Simulation summary

HSE03 run on Co2AsTe2 (P63/mmc), nanosheet, 3L finished: calculated energy gap = 0.00 eV
DFT-PBEsol run on (11-20) NiAuIn2 surface (P-3m1), 8.3 Å thick film finished: density of electronic states g(E) within roughly 0.2 eV on either side of the Fermi level = 0.445 states/eV per atom
DFT-r2SCAN run on Ba3InSb2O9 (P-3m1), Cs-on-Ba substitution (site 1 of 2), 16.7% Cs doping finished: density of electronic states g(E) within roughly 0.4 eV on either side of the Fermi level = 0.035 states/eV per atom
HSE12 run on (100) Sc2InN3 surface (Pmmn), 9.6 Å thick film finished: calculated lowest direct band-gap energy E_dir = 1.257 eV
DFT-r2SCAN run on ordered CdSnP1.5As0.5 (C2) finished: formation energy from the elements = -0.18 eV/atom
DFT-r2SCAN run on Cs2CaSe2 (C2/c), S-on-Se substitution, on 1 of 12 sublattice sites finished: calculated largest eigenvalue gap in the neighborhood of the Fermi level = 2.781 eV, calculated energy separation between the highest filled and lowest empty states = 2.781 eV
DFT-r2SCAN run on (10-10) MgPb3S4 surface (R-3m), 3.5 Å thick film finished: mean nearest-neighbour distance = 2.560 Å, height difference between the highest and lowest nuclei in the film = 3.516 Å, closest atom–atom distance = 2.280 Å
PBEsol+DMFT run on NbNi8 (I4/mmm) finished: calculated energy gap = 0.00 eV
PET-MAD-S 1.6 (machine-learned potential) run on Nb5Pd4Au (P4/mmm), (110) surface, 7.9 Å film finished: surface energy per unit area = 2.42 J/m^2
BEEF-vdW run on Mg2NiS2O2 (Cmmm) finished: formation energy from the elements = -1.28 eV/atom
DFT (LDA) run on ordered GeS0.5Se1.5 (Cm), As-on-Se substitution (site 3 of 3), 5.56% As doping finished: total magnetization of the cell = 1 Bohr magnetons, highest spin moment of any atom = 0.274 Bohr magnetons
HLE17 run on FrRuF6 (R-3m) finished: highest spin moment of any atom = 2.209 Bohr magnetons
DFT-HSE06 run on CsCuBr3 (C2221), neutral Cu-site vacancy, 40-atom cell, μ_i = μ_i(pure element) (remark: doubtful: it includes the strain energy of another functional's geometry) finished: formation enthalpy = 0.56 eV
DFT-r2SCAN run on Pt2Al (Fm-3m), Pd-on-Pt substitution, on 1 of 16 sublattice sites finished: substitution energy E_sub = 0.25 eV
rVV10 run on ordered Hf0.5Ti0.5Te2 (P2/m), Ta-on-Hf substitution, on 1 of 4 sublattice sites finished: substitution energy E_sub = 1.60 eV
DFT-r2SCAN run on WAl3 (Pmm2), neutral Al vacancy (site 2 of 3), 32-atom cell finished: density of electronic states g(E) within roughly 0.4 eV on either side of the Fermi level = 0.335 states/eV per atom
DFT-PBEsol run on Bi2InSbTe6 (Imm2), (010) surface, 12.7 Å film (remark: doubtful: the cells may differ in a second way, such as a distortion that only some of them made, so their differences needn't come from the stated change) finished: height difference between the highest and lowest nuclei in the film = 11.06 Å
DFT-r2SCAN run on VSnS4 (Imma), neutral vanadium-site vacancy, cell size N_atoms = 36 finished: mean radial shift ⟨Δr⟩ of the defect's first neighbours (negative if inward) = 0.192 Å, largest host-atom relaxation distance = 0.354 Å
DFT-r2SCAN run on Pd3S (Cmcm), Cd-on-Pd substitution (10-fold site), on 1 of 24 sublattice sites finished: substitution energy E_sub = 0.16 eV
DFT-PBEsol run on Mo3Pd13 (Amm2), Pt substituting for Pd (site 1 of 7), 1 in 26 finished: substitution energy E_sub = -0.21 eV
DFT-r2SCAN run on Rh5Pd (P4/mmm), (110) surface, 3.8 Å film finished: density of electronic states g(E) within roughly 0.2 eV on either side of the Fermi level = 2.187 states/eV per atom
PET-OMat-S (machine-learned potential) run on W2IrRh (I4/mmm) (remark: without LO-TO splitting) finished: ω_max(Γ) = 216 cm⁻¹
MS-PBEl run on (110) Ba8Au2P surface (C2/m), 15.9 Å thick film finished: work function Φ = 2.12 eV
DFT-PBEsol run on MnAlGe (I4mm) finished: calculated energy gap = 0.32 eV; vs expt.: MnAlGe (P4/nmm): band gap = 0 eV (metallic, no gap)
DFT (LDA) run on Sc3Ge4 (Cmcm) finished: density of electronic states g(E) within roughly 0.4 eV on either side of the Fermi level = 0.377 states/eV per atom
mBEEF run on HfZr3CN2 (C2) finished: density of electronic states g(E) within roughly 0.4 eV on either side of the Fermi level = 0.489 states/eV per atom
DFT-PBEsol run on Fe4Co3NiPt4 (Imm2) finished: density of electronic states g(E) within roughly 0.4 eV on either side of the Fermi level = 0.706 states/eV per atom, spin polarization near the Fermi level = -41.30 %, highest spin moment of any atom = 2.877 Bohr magnetons, mixing enthalpy with respect to P63/mmc FeCoPt and P63/mmc FeNiPt = -0.682 meV per atom
DFT-PBEsol run on ordered BeGe0.5Si0.5As1.5P0.5 (P1) finished: V/N = 18.7 A^3/atom
HISS run on LaFeSi3 (I4mm), (100) surface, 8.3 Å film (remark: doubtful: it includes the strain energy of another functional's geometry) finished: surface energy per unit area = 1.40 J/m^2
DFT-r2SCAN run on (100) MnFe2Ni3 surface (C2/m), 14.9 Å thick film finished: calculated energy gap = 0.00 eV
MACE-MPA-0 (machine-learned potential) run on ordered Cd0.5Zn0.5I2 (P-4m2), neutral Zn-site vacancy, 24-atom cell, μ_i = μ_i(pure element) (remark: doubtful: it includes the strain energy of another functional's geometry) finished: formation enthalpy = 2.79 eV
DFT-r2SCAN run on Hf2GeSb (R3m), Pb-on-Sb substitution, on 1 of 13 sublattice sites finished: density of electronic states g(E) within roughly 0.4 eV on either side of the Fermi level = 0.496 states/eV per atom